[r2SCAN] Ge4P4Ru (P1): calculated Eg = 1.27 eV
[HSE03] intermetallic WCo4Al (F-43m) (remark: doubtful: the cell isn't fully relaxed): calculated Eg = 0.00 eV
[PET-OMat-S (machine-learned potential)] Ru8Si (I4/mmm), +1.2% uniaxial strain along [110]: volume per atom = 13.8 Å³/atom
[HSE06+D3] ordered Sc2Se1.5Te1.5 (R-3m), (0001)-plane biaxial strain: -0.75%: calculated Eg = 0.98 eV
[PBEsol] Mn (P63/mmc), at 5 GPa: calculated Eg = 0.00 eV [experimental value: Mn (P4132) at ambient pressure: band gap 0 eV (a metal, no gap)]
[rVV10] C5H4F2OS2 (C2/c), (100)-plane biaxial strain: +0.5%: calculated Eg = 3.09 eV
[HSE12s] Sc2NiAlO6 (scandium nickel aluminum oxide) (R3): net magnetic moment μ = 0.10 μB per atom
[OFR2] intermetallic Ti4MoWNi2 (P4/mmm): average DOS within approximately ±0.2 eV of the Fermi level = 0.930 states/eV per atom
[EAM (force field)] intermetallic MgTaAg6 (P4/mmm): volume per atom = 17.8 Å³/atom
[r2SCAN+SOC] intermetallic NbMo8 (I4/mmm): calculated Eg = 0.00 eV
[r2SCAN] In4SnS4 (indium tin sulfide) (Pa-3), lattice parameters set to In4SnSe4 values: directionally averaged hole effective mass (harmonic mean) = 0.526 m0
[r2SCAN] intermetallic CoCu4In (F-43m) (remark: doubtful: the cells may be in different spin or electronic states, so their differences needn't come from the stated change): near-EF spin polarization = -60.74 %, largest single-site spin moment (m_max) = 1.794 μ_B
[BLYP] BrO4Y3 (P4/mmm): directionally averaged hole effective mass (harmonic mean) = 1.179 m0
[r2SCAN+D3(BJ)] Cu2As2SeS (Pc): E_f = -0.10 eV atom⁻¹
[MACE-MPA-0 (machine-learned potential)] Au7AgCuSn3 (Imm2): volume per atom = 19.1 Å³/atom
[HSE06+D3] xenon (Xe) (P6_3/mmc), under an applied pressure of 2 GPa: volumetric change = -32.17 %